DFT results

Task: estimate the HSE06 result for rhombohedral Mg4HgS5 in R3m.
Answer: volume per atom 23.3 A^3/atom

Q: What does HSE06 give for CaAl2Se4 in Fddd?
A: The volume per atom is 25.4 A^3/atom.

Q: What does r2SCAN+rVV10 give for rhombohedral SrNi4As2 in R-3m?
A: The volume per atom is 15.3 A^3/atom.

Q: What does r2SCAN give for cubic Sr16Al24O48NSe3 in F-43m?
A: The volume per atom is 17.4 A^3/atom.

Task: estimate the r2SCAN+rVV10 result for KTlGeTe5 in I4/mcm.
Answer: volume per atom 33.0 A^3/atom

Q: What does r2SCAN give for tetragonal MnFeGa2 in I4/mmm?
A: The volume per atom is 13.4 A^3/atom.

Task: estimate the B3LYP result for triclinic Pb7ZnZr8O24 in P1.
Answer: volume per atom 14.9 A^3/atom

Task: estimate the r2SCAN result for ZrTiAl in P63/mmc.
Answer: volume per atom 18.5 A^3/atom

Q: What does r2SCAN+U give for trigonal MnSnTeO6 in P321?
A: The volume per atom is 12.0 A^3/atom.

Task: estimate the r2SCAN+rVV10 result for GeTe2 in I-42d.
Answer: volume per atom 34.0 A^3/atom

Task: estimate the r2SCAN result for orthorhombic CsPdAs in Immm.
Answer: volume per atom 30.4 A^3/atom

Task: estimate the r2SCAN result for rhombohedral Li4Mg in R-3m.
Answer: volume per atom 21.1 A^3/atom

In the lab, BaZn2As2 (Pnma) shows a volume of 23.19 Å³/atom (diffraction).
Q: What does r2SCAN+rVV10 give for α-BaZn2As2 in Pnma?
A: The volume per atom is 22.8 A^3/atom.

Task: estimate the r2SCAN result for Zr3Ir2In3 in P-62m.
Answer: volume per atom 20.1 A^3/atom

Q: What does r2SCAN give for orthorhombic Ru2Si in Pnma?
A: The volume per atom is 13.0 A^3/atom.

Q: What does r2SCAN+rVV10 give for CuMg2GaS4 in I-42m?
A: The volume per atom is 20.4 A^3/atom.